| Compound | Symmetry | System | Functional | Result | expt. |
|---|---|---|---|---|---|
| Ca$_{2}$TiO$_{4}$ | P4$_{1}$22, tetragonal | - | r²SCAN | theoretical least direct gap 3.71 eV | - |
| In$_{2}$AlSb$_{3}$ | I$\bar{4}$m2, tetragonal | Ni$_\text{i}$ defect | r2SCAN+rVV10, against HSE06's band edges | defect's donor level, below the conduction-band bottom 0.84 eV; defect's deepest level, from the nearer band edge 0.10 eV | - |
| SrAs$_{2}$S$_{4}$ | P1, triclinic | - | HSE06 | theoretical least direct gap 2.25 eV; theoretical band gap with spin-orbit coupling 2.15 eV | - |
| alpha-Mg$_{3}$As$_{2}$ | - | - | r2SCAN+rVV10 | bulk modulus 56 GPa | - |
| Y$_{3}$ScO$_{6}$ | Ia$\bar{3}$, cubic | - | r²SCAN | density 4.79 g/cm³; energy above competing phases 29 meV/atom; cohesive energy 7.19 eV/atom | - |
| MnPt$_{8}$Ga$_{7}$Sn$_{8}$ | F$\bar{4}$3m, cubic | - | r²SCAN | shear modulus 26 GPa; Young's modulus 74 GPa | - |
| Ca$_{5}$ZnO$_{6}$ | C2/m, monoclinic | V$_\text{Ca}^{0}$ defect, Ca-rich | r2SCAN+rVV10 | formation energy 8.65 eV | - |
| Hg$_{3}$SeS$_{2}$ | Cc, monoclinic | - | the study of doping limits (r2SCAN, against HSE06's band edges) | n-type doping limit below the conduction-band bottom -1.133 eV; p-type doping limit above the valence-band top 0.12 eV | - |
| In$_{2}$SnO$_{5}$ | Pnma, orthorhombic | Ni$_\text{i}$ defect | the study of a defect (r2SCAN, against HSE06's band edges, with one trapped carrier's self-interaction removed) | defect's formation energy in mid-gap, under the growth that favours it -1.29 eV; interstitial's formation energy in mid-gap, from its element -1.29 eV | - |
| LiSr$_{2}$Ge$_{2}$ | C2/m, monoclinic | - | r²SCAN | bulk modulus 37 GPa | - |
| α-Pt$_{2}$Si(001) surface | - | - | GGA-PBEsol | work function 5.04 eV | Pt2Si (I4/mmm): work function = 5.6 eV (approximate mid-value of reported values) |
| SrBrCl | F$\bar{4}$3m, cubic | - | HSE06 | theoretical least direct gap 6.22 eV; theoretical band gap with spin-orbit coupling 5.90 eV | - |
| LaRhS$_{3}$ | Pnma, orthorhombic | - | QSGW | theoretical band gap 1.37 eV | - |
| Cs3(SeH)Se | P21/c | (011) surface | r2SCAN+rVV10 | ionization energy 2.67 eV | - |
| LaCoNi$_{4}$(001) surface | Cmmm, orthorhombic | slab: large | r²SCAN | adsorption energy of H by r2SCAN -1.022 eV | - |
| Y$_{5}$Sn$_{3}$ | P6$_{3}$/mcm, hexagonal | - | r²SCAN | formation energy -0.87 eV per atom | formation enthalpy = -582.4 kJ/mol (calorimetry) |